Compound	Symmetry	Functional	Bulk modulus B0 [GPa]	observed
chalcopyrite ZnSiP₂	#122	PET-MAD, Reuss's bound at 300 K, on a structure that the potential relaxed and DFT didn't	80	bulk modulus = 97.5 GPa (powder)
monoclinic NdPO₄	-	MS2	124	bulk modulus = 127 GPa (polycrystal)
tetragonal WSi₂	#139	LAK	232	bulk modulus = 222 GPa
CaWO4	I41/a	PET-MAD, Reuss's bound at 300 K, on a structure that the potential relaxed and DFT didn't	82	bulk modulus = 76.5 GPa (scheelite, single crystal, 298 K, adiabatic)